Q: What does hybrid DFT (HSE06) give for GaInN2 (P3m1)?
A: The calculated band gap is 1.4 eV.
As measured, In0.5Ga0.5N (alloy, wurtzite, P63mc) has a band gap of 1.75 eV (film, 295 K, optical absorption).

Task: estimate the PET-MAD-S 1.6 (machine-learned potential) result for Cd2PbP2 (P-4m2) (on the lattice of Mg2PbP2).
Answer: elastic constant C44 4.74 GPa

Q: What does DFT (r2SCAN) give for RuCoSnAl (P4mm) (-2% biaxial strain in the (001) plane)?
A: The net moment is 0.2 μB per atom.

Task: estimate the DFT (PBEsol) result for HfTiNb2N4 (#10) (uniaxial [010] strain of +2%).
Answer: longest distance from Nb to its first shell of neighbours 2.237 Å and mean transverse strain -0.569 %

Q: What does DFT (PBEsol) give for Cd3Se2Te (P-3m1)?
A: The density is 7.213 g/cm³, the mean distance to the nearest neighbour is 2.851 Å, the lattice constant a is 4.047 Å, the lattice constant c is 10.11 Å and the mean distance from the Cd site to its 6 nearest neighbours is 2.882 Å.

Task: estimate the HSE06@PBE result for Y3CCl5 (P-62m).
Answer: calculated smallest direct gap 1.958 eV

Task: estimate the MACE-MPA-0 (machine-learned potential) result for Cu2InScO4 (#12).
Answer: volume 14 Å³ per atom

Q: What does DFT (PBE) give for a sheet of VAsI (remark: doubtful)?
A: The work function is 4.5 eV.

Task: estimate the DFT (PBE) result for cubic perovskite BiAlO3.
Answer: volume 11 Å³ per atom

Task: estimate the optB86b-vdW result for SnReS4 (#187) (pressure: 1 GPa).
Answer: density of states within about 0.2 eV of the Fermi level 0.396 states/eV per atom

Task: estimate the DFT (PBE) result for Ag2FBr (R-3m).
Answer: lattice constant a 4.025 Å, lattice constant c 16.66 Å, density 6.703 g/cm³ and mean distance to the nearest neighbour 2.642 Å

Task: estimate the MACE-MPA-0 (machine-learned potential) result for TiSiO4 (titanium orthosilicate) (#46).
Answer: volume 23 Å³ per atom

Q: What does revPBE+SOC give for klockmannite copper(II) selenide (#194)?
A: The density of states within about 0.4 eV of the Fermi level is 0.333 states/eV per atom.

Task: estimate the SCAN result for CoNi4Si10 (#87) (pressure: 10 GPa).
Answer: density of states within about 0.4 eV of the Fermi level 0.175 states/eV per atom

Task: estimate the DFT (PBEsol) result for Y4MgZnS8 (#216).
Answer: calculated band gap 1.0 eV

Task: estimate the DFT (PBEsol) result for NaSrTa2O6 (Cmmm) (+2% biaxial strain in the (001) plane).
Answer: calculated band gap 0.0 eV